Within DFT-LDA, the (11-20) surface of InBAs2 (R3m) (3.8 Å film) is found to have an ionization energy of 5.5 eV.

Within DFT (PBEsol), the (11-20) surface of GeSb2Se4 (R-3m) (7.7 Å film) is found to have an ionization energy of 4.8 eV.

SnSiO4(010) surface (Cmmm, no. 65) (12.9-Å-thick slab) was studied in HSE06@PBE, where its ionization energy equals 8.6 eV.

Within r2SCAN meta-GGA, corundum-type In2O3(0001) surface (9.7-Å-thick slab) is found to have an ionization energy of 6.8 eV. Experiment gives In2O3 (Ia-3) an ionisation energy of 8.15 eV.

Within HSE06@PBE, InAlN2(11-20) surface (P3m1, no. 156) (8.3-Å-thick slab) is found to have an ionization energy of 6.1 eV.

Within DFT (PBEsol), Pb3SSeTe(11-20) surface (P3m1, no. 156) (8.6-Å-thick slab) is found to have an ionization energy of 4.6 eV.

Within DFT (PBE), YSc3InN5(010) surface (Imm2, no. 44) (6.9-Å-thick slab) is found to have an ionization energy of 3.7 eV.

Within HSE06@PBE, an atomically thin sheet of YLuCl6 (C2, no. 5) (1 ML) is found to have an ionization energy of 9.3 eV.

Within DFT (PBE), PbHCl(11-20) surface (P63/mmc, no. 194) (7.8-Å-thick slab) is found to have an ionization energy of 4.4 eV.

Within DFT (PBEsol), Na4TlCl4Br(11-20) surface (R-3m, no. 166) (6.1-Å-thick slab) is found to have an ionization energy of 5.4 eV.

zinc-blende SiGe(110) surface (F-43m, no. 216) (H-passivated thin film, t = 21.5 Å) was studied in LAK, where its ionization energy equals 4.7 eV.

The (001) face of ferruccite (NaBF4) (6.9-Å-thick slab) was studied in PBE+D3(BJ), where its ionization energy equals 9.2 eV.

Within r²SCAN+D3(BJ), an atomically thin sheet of InGaSSe (R3m, no. 160) (1 ML) (remark: doubtful) is found to have an ionization energy of 6.7 eV.

Within DFT-LDA, the (11-20) surface of Ga2PSb (R3m) (8.1 Å film) is found to have an ionization energy of 5.0 eV.

The (010) surface of ZnTiO3 (Pna21) (5.1 Å film) was studied in r2SCAN meta-GGA, where its ionization energy equals 6.8 eV.

An atomically thin sheet of GaS (R3m, no. 160) (2-layer-thick film) was studied in PBE+D3(BJ), where its ionization energy equals 5.9 eV. Experiment gives GaS (P63/mmc) an ionisation energy of 6.5 eV (ultraviolet photoemission in ultrahigh vacuum).

GeSi2(010) surface (Imma, no. 74) (H-passivated thin film, t = 17.5 Å) was studied in DFT (PBE), where its ionization energy equals 4.4 eV.

Within HSE06 hybrid DFT, the (110) surface of CuAlTe2 (I-42d) (6.4 Å film) is found to have an ionization energy of 5.7 eV.

A sheet of WMoS2Te2 (Cm) (1 layer) was studied in HSE06@PBE, where its ionization energy equals 5.2 eV.

An atomically thin sheet of 3R-WS2 (R3m, no. 160) (1 ML) was studied in DFT (PBE), where its ionization energy equals 5.7 eV. In experiments on WS2 (R3m), the ionisation energy is 5.74 eV (film, 1 layer).

w-InN(10-10) surface (12.2-Å-thick slab) was studied in DFT (PBEsol), where its ionization energy equals 5.2 eV.

The (11-20) surface of wurtzite GaAs (P63mc) (8.0 Å film) was studied in DFT (PBEsol), where its ionization energy equals 5.2 eV. Measurements on GaAs (F-43m) find an ionisation energy of 5.47 eV (vacuum-cleaved surface).

A (10-10)-oriented slab of GaN (thickness ≈ 14 Å, In substituted for the outermost Ga) was studied in DFT (PBE), where its ionization energy equals 4.8 eV.

Within vdW-DF-C09, an atomically thin sheet of WMoO6 (Pm, no. 6) (2-layer-thick film) (remark: doubtful) is found to have an ionization energy of 8.5 eV.